Simulation summary

The (001) surface plane of Al2Ge2O7 (C2/c, No. 15) (13.7 Å slab) was studied in LDA, where its ionization energy equals 8.12 eV.
Experimentally, InP0.4As0.6 (alloy, F-43m) has a band gap of 0.79 eV (film, 77 K, photoluminescence). ordered InP0.4As0.6 (I-4m2, No. 119) was studied in HISS, where its calculated smallest direct gap equals 1.067 eV.
A platinum dopant on a nickel site in TiNiAl5 (P4/mmm, No. 123) (on 1 of 4 sublattice sites) was studied in SevenNet-0 (machine-learned potential), where its substitution energy equals -0.82 eV.
Within HSE06, Pb2Ta2O7 (C2/m) is found to have a volume of 18.2 Å³/atom.
A neutral germanium-site vacancy (site 2 of 3) in ordered Sn0.5Ge0.5Se (P3m1, No. 156) (simulation box of 36 atoms) was studied in HSE06, where its calculated widest gap near the Fermi level equals 0.484 eV and its calculated gap between filled and empty levels equals 0.000 eV.
Within HSE06, Hf2InN (R3m, No. 160) is found to have a density of states within about 0.2 eV of the Fermi level of 0.293 states/eV per atom and a mean Fermi velocity of 6.069 10⁵ m/s.
Experiment gives bulk SiO2 (amorphous, fused silica) a band gap of 9.0 eV (298 K). Within HSE06, the (001) surface of α-cristobalite SiO2 (P41212) (7.0 Å film) is found to have a calculated band gap of 5.39 eV.
Within MACE-MPA-0 (machine-learned potential), neutral antisite zirconium on the lutetium sublattice (site 1 of 2) in Lu4Zr3O12 (P-1, No. 2) (38 atoms per supercell, pure elements as reference) is found to have a defect formation energy of 0.93 eV.
Within LDA, a sheet of Ca2HgBr6 (C2/m) (4 layers) is found to have a mean electron mass of 0.40 m_e.
Within LDA, a bismuth dopant on an antimony site in enargite-type Cu3SbS4 (on 1 of 4 sublattice sites) is found to have a density of states within about 0.4 eV of the Fermi level of 0.410 states/eV per atom.
The (100) surface plane of Sr2MgBi2 (Cmc21, No. 36) (7.3 Å slab) was studied in HSE06, where its calculated smallest direct gap equals 0.471 eV.
Within rVV10, a sheet of GaSF (Pnnm, No. 58) (4L) is found to have an electron affinity of 5.54 eV.
A potassium dopant on a barium site in langasite-type Ba3Ga3Si2NbO14 (on 1 of 6 sublattice sites) was studied in PBEsol, where its calculated widest gap near the Fermi level equals 3.545 eV and its calculated gap between filled and empty levels equals 0.000 eV.
Within r²SCAN, RhCu5 (R32) is found to have a lattice constant a of 4.434 Å and a lattice constant c of 12.65 Å.
Within HSE06, Sn6Se3S2 (C2/m, No. 12) is found to have a density of states within about 0.4 eV of the Fermi level of 0.260 states/eV per atom.
Within PBE0, VNbO4 (Pmma, No. 51) (remark: doubtful) is found to have a calculated widest gap near the Fermi level of 2.401 eV.
Within PBEsol, Sn2TeSeO10 (C2) is found to have a median energy of the optical transitions of 7.163 eV and an energy of mixing from SnSeO5 and SnTeO5 in the C2/c structure of 6.734 meV/atom.
Within r²SCAN, Ba2SrAlO (P4/mmm, No. 123) is found to have a bulk modulus of 37 GPa.
Within HSE06, a cesium dopant on a francium site in FrVTe2 (C2/c, No. 15) (doped with 12.5% cesium) is found to have a calculated widest gap near the Fermi level of 0.580 eV, a calculated gap between filled and empty levels of 0.580 eV, a net spin moment of the cell of 16 μB and a largest spin moment on one atom of 2.155 μB.
The (10-10) surface plane of HfAu2Al (P63/mmc, No. 194) (7.6 Å slab) was studied in WC (remark: doubtful: it includes the strain energy of another functional's geometry), where its surface energy equals 1.89 J/m2.
Within HSE06, neutral antisite potassium on the rubidium sublattice in RbKMgH4 (I4mm, No. 107) (63 atoms per supercell, pure elements as reference) (remark: doubtful: it includes the strain energy of another functional's geometry) is found to have a defect formation energy of -0.12 eV.
A titanium dopant on a manganese site in YMnCrSi2 (I-4m2, No. 119) (on 1 of 5 sublattice sites) was studied in PBEsol+DMFT, where its largest lasting moment of a d shell in the paramagnet equals 2.838 μB and its largest instantaneous moment of a d shell equals 3.285 μB.
Within PBEsol+U, neutral interstitial lithium in RbScCr2O8 (C2/m, No. 12) (simulation box of 36 atoms) is found to have a net spin moment of the cell of 1 μB and a largest spin moment on one atom of 0.971 μB.
A neutral fluorine-site vacancy (site 1 of 3) in VB2F8 (C2/m, No. 12) (33 atoms per supercell, pure elements as reference) was studied in HSE06+D3(BJ) (remark: doubtful: it includes the strain energy of another functional's geometry), where its defect formation energy equals 6.38 eV.
Within rVV10, a bismuth dopant on a tellurium site (next to 3 Sc) in Sc2GeSb2Te7 (P-3m1, No. 164) (on 1 of 21 sublattice sites) (remark: doubtful: the moment doesn't fit the electron count, so bands are partly filled on this k-mesh) is found to have a net spin moment of the cell of 0.756 μB and a largest spin moment on one atom of 0.118 μB.
Within HSE06, a (11-20) film of MnCuGa (around 8 Å in thickness) (remark: doubtful) is found to have a work function of 4.53 eV.
The (010) surface plane of TiSi3C4 (Cm, No. 8) (7.8 Å slab) was studied in HSEsol, where its ionization energy equals 5.35 eV.
A neutral nitrogen-site vacancy (next to 6 Nb) in ordered Ta0.6Nb0.4N (P-6m2, No. 187) (40 atoms per supercell, pure elements as reference) was studied in PET-OMat-S (machine-learned potential), where its defect formation energy equals 3.48 eV.
A neutral Cu vacancy (next to 4 Al, 4 Co and 4 Cu) in CoCu4Al2 (I4mm) (35-atom cell) was studied in r²SCAN (remark: doubtful: the cells may be in different spin or electronic states, so their differences needn't come from the stated change), where its mean outward shift of the defect site's first shell of neighbours equals -0.032 Å and its largest shift of a host atom equals 0.090 Å.
An arsenic dopant on a niobium site in Nb3S4 (P63/m, No. 176) (on 1 of 12 sublattice sites) was studied in MACE-MPA-0 (machine-learned potential), where its substitution energy equals 3.26 eV.
Within PBEsol, a (0001) film of TaRh3 (thickness ≈ 11 Å, Ni substituted for the outermost Rh) is found to have a work function of 4.92 eV.
Within HSE06, La substituting for Ba (next to 5 Ba and 4 Ga) in Ba4AuGa (P4/mmm) (1 in 16) is found to have a substitution energy of -0.12 eV.